DFT results

## orthorhombic ZrSnO₄ (space group Cmmm)
HSE06 results
lattice thermal conductivity in its best direction at 300 K by the Boltzmann equation in HSE06: 40.31 W/(m K)

## orthorhombic HfO₂ (space group Pmn2₁)
r2SCAN results
volume: 11.2 Å³/atom
experiment: HfO2 (P21/c): volume = 11.53 Å³/atom (diffraction)